| compound | symmetry | case | theory | remark | result | measured |
|---|---|---|---|---|---|---|
| Ru2CoNiPt4 | R-3m | - | DFT (PBEsol) | - | calculated density 16.45 g cm⁻³; mean nearest-neighbour distance 2.545 angstrom; a 4.276 angstrom; cell length c 21.04 angstrom; mean first-shell distance at the Pt site 2.759 angstrom | - |
| NbZrN2 | P-6m2 | - | DFT (PBEsol) | - | formation energy from the elements -1.61 eV atom⁻¹ | - |
| Zr3TiO6Se2 | Pm | at 12 GPa | DFT (r2SCAN) | - | mean atomic volume 13.7 Å^3/atom | - |
| Ca2HfZrO6 | P4/mmm | - | DFT-LDA | - | m_e* 0.49 m0 | - |
| β-Si3N4 | - | started as P63/m | PET-MAD-S 1.6+D3(BJ) (machine-learned potential) | - | mean atomic volume 10.3 Å^3/atom | volume = 10.40 Å³/atom (295 K, diffraction) |
| Hf3ZrO8 | I-42m | - | DFT (PBE) | - | mean atomic volume 11.4 Å^3/atom | - |
| BaZrNi10 | P6/mmm | - | PET-OMat-S (machine-learned potential) | - | elastic tensor component C44 61.15 GPa | - |
| HfZr3S8 | P-43m | - | DFT-LDA | - | m_e* 0.31 m0 | - |
| Pb4Ti2Sb2O13 | Imm2 | -0.75% biaxial strain in the (100) plane | DFT (PBE) | - | m_e* 0.31 m0 | - |
| Ga3PAsSb | Imm2 | +1.2% uniaxial strain along [001] | PBE+D3 | - | hole effective mass (harmonic mean over directions) 0.085 m0 | - |
| ordered Na0.75Li0.25I | P-43m | - | DFT (PBEsol) | - | Voigt–Reuss–Hill shear modulus 1.84 GPa; polycrystalline Young's modulus (Hill) 5.27 GPa; elastic tensor component C11 13.77 GPa; elastic tensor component C12 11.73 GPa; elastic tensor component C44 2.74 GPa | - |
| CuAl | P-6m2 | - | DFT (PBEsol) | - | mean atomic volume 13.3 Å^3/atom | CuAl (C2/m): volume = 14.03 Å³/atom (diffraction) |
| rutile RuO2 | - | - | DFT (PBEsol) | - | a 4.468 angstrom; cell length c 3.093 angstrom; calculated density 7.156 g cm⁻³; mean nearest-neighbour distance 1.934 angstrom; shortest O–neighbor distance in the first coordination shell 1.934 angstrom; maximum first-shell bond length around oxygen 1.973 angstrom | a = 4.52, c = 3.12 Å (C4 (rutile) type), density = 6.97 g/cm³ (rutile) |
| CoFe | R-3m | - | DFT (r2SCAN) | - | magnetic moment 2.25 Bohr magnetons per atom | CoFe (CuZn type, Pm-3m): saturation moment per atom = 2.35 μB (0 K, ordered state) |
| Mo6SnS8 Chevrel phase | - | -0.8% uniaxial strain along [0001] | DFT (PBEsol) | doubtful | D(E) averaged from about 0.4 eV below to about 0.4 eV above E_F 0.476 states/eV per atom | - |
| ScF3 | Pm-3m | - | DFT (PBE) | - | mean atomic volume 16.9 Å^3/atom | volume = 16.15 Å³/atom (300 K, diffraction) |